Computed values

Formula & Space group & Case & Theory & Result & expt. \\
\hline
FeN2H6PO4 & Pnma & - & r²SCAN+U & ΔH_f -1.21 eV/atom & - \\
InSiTe3 & C2/m & - & r²SCAN+rVV10 & electron effective mass m_e* at 4° from a 0.34 m_0; electron effective mass at 4° from the normal to the ab plane 0.57 m_0; effective mass of electrons along the crystallographic b axis 0.82 m_0 & - \\
BiTm2Na3Te6 & C2/m & - & r²SCAN+rVV10 & m_h at 8° to [100] 0.86 m_0; m*_h,b 1.1 m_0; effective mass of holes at 8° to the ab-plane normal 3.0 m_0 & - \\
Tl2KRbBr4 & P2/m & - & r²SCAN+rVV10 & volume 36.9 Å3/atom & - \\
FeVTa2 & P4/mmm & - & r2SCAN & magnitude of the Ta spin magnetic moment with spin-orbit coupling 0.16 μ_B; magnitude of the V spin magnetic moment with spin-orbit coupling 0.67 μ_B; magnitude of the Fe spin magnetic moment with spin-orbit coupling 1.48 μ_B; net spin moment μ_S from a spin-orbit calculation 0.05 μB per formula unit & - \\
LaRu2 & P63/mmc & - & r2SCAN & distance between nearest ruthenium atoms 2.62 Å; nearest-neighbour bond length d(La–Ru) 3.13 Å & - \\
AuPd2Y3 & Cmmm & - & r2SCAN & resistivity–mean free path product along the worst axis 11.3 ×10⁻¹⁶ Ω m² & - \\
CdPSe2S & C2/m & - & r²SCAN+SOC & r2SCAN-calculated gap including spin-orbit effects 1.78 eV & - \\
InPtPdY & P-6m2 & - & r2SCAN & nearest-neighbour bond length d(Pt–In) 2.74 Å; nearest-neighbour bond length d(Pd–In) 2.75 Å; nearest-neighbour bond length d(Y–Pd) 3.00 Å; nearest-neighbour bond length d(Y–Pt) 3.01 Å & - \\
CuHoO3 & Pbcm & - & r2SCAN & average QTAIM charge of Ho 2.24 e; average QTAIM charge of Cu 1.26 e; average QTAIM charge of O -1.17 e & - \\
MoCuO4 & Cmcm & - & r2SCAN & volume 12.8 Å3/atom & MoCuO4 (P-1): volume 11.13 Å³/atom (diffraction) \\
Ti2Pd9Ag & P4/mmm & - & r2SCAN & imaginary part of the interband dielectric function at 0.5 eV 40; imaginary part of the interband dielectric function at 0.75 eV 32; imaginary part of the interband dielectric function at 1 eV 24; imaginary part of the interband dielectric function at 1.25 eV 33; imaginary part of the interband dielectric function at 1.5 eV 49; imaginary part of the interband dielectric function at 2 eV 35 & - \\
HgH4TeO6 & Pna21 & - & r²SCAN+rVV10 & elastic stiffness constant C44 18.7 GPa; elastic stiffness constant C55 28.1 GPa; elastic stiffness constant C66 18.9 GPa & - \\
GeMoTe6 & C2/m & - & HSE06 & calculated band gap 0.00 eV & - \\
SrMgAlSn2 & I-4m2 & - & r2SCAN & plasma frequency ω_p 4.17 eV; Fermi-surface rms average of v_F 7.55 ×10⁵ m/s; product of electrical resistivity ρ and carrier mean free path λ 23.7 ×10⁻¹⁶ Ω m²; min. plasma freq. 3.18 eV; largest principal plasma frequency 5.65 eV; ρλ product along the best axis 13.9 ×10⁻¹⁶ Ω m² & - \\
PdLa3C & C2/m & - & r2SCAN & mean La Bader volume 27.6 Å³; mean Pd Bader volume 31.1 Å³; mean C Bader volume 19.0 Å³ & - \\
SrCa2 & P-3m1 & - & r2SCAN & ε_1 at 633 nm -9.1; imaginary dielectric function ε_2(633 nm) 4.4 & - \\
Ca2VIr3 & P63/mmc & - & r2SCAN & rigidity modulus 60.1 GPa; Young modulus 160 GPa; Poisson ratio 0.33; calculated density 11.2 g/cm³; modulus of hydrostatic compression 159 GPa; elastic anisotropy (universal index) 0.81 & - \\
SnGa2Ba3Ge & Imm2 & - & r2SCAN & imaginary part of the interband dielectric function at 0.5 eV 4.8; imaginary part of the interband dielectric function at 0.75 eV 8.8; imaginary part of the interband dielectric function at 1 eV 13; imaginary part of the interband dielectric function at 1.25 eV 13; imaginary part of the interband dielectric function at 1.5 eV 13; imaginary part of the interband dielectric function at 2 eV 15 & - \\
alpha-UOF4 & - & - & r2SCAN & volume 16.2 Å3/atom & volume 15.56 Å³/atom (diffraction) \\
Ba2SiS & Cmcm & - & r²SCAN+rVV10 & zz component of the Si electric-field-gradient tensor in its principal axis system -4.46 ×10²¹ V/m²; asymmetry parameter of the electric field gradient at Si 0.70; zz component of the S electric-field-gradient tensor in its principal axis system 1.05 ×10²¹ V/m²; asymmetry parameter of the electric field gradient at S 0.24; magnitude of C_Q(S) 1.76 MHz; highest ν_NQR(S) 0.887 MHz & - \\
Hg·NH3 & Aem2 & - & r²SCAN+rVV10 & imaginary part of the interband dielectric function at 0.5 eV 0.04; imaginary part of the interband dielectric function at 0.75 eV 1.0; imaginary part of the interband dielectric function at 1 eV 5.7; imaginary part of the interband dielectric function at 1.25 eV 3.6; imaginary part of the interband dielectric function at 1.5 eV 2.5; imaginary part of the interband dielectric function at 2 eV 5.5 & - \\
V4CN & P21/c & - & r2SCAN & ε_1 at 633 nm 4.8; imaginary dielectric function ε_2(633 nm) 26 & - \\
Mg10Ir19B16 & I-43m & 193Ir Mössbauer spectrum & r2SCAN & ⟨δ⟩ relative to Ir metal 0.37 mm/s & - \\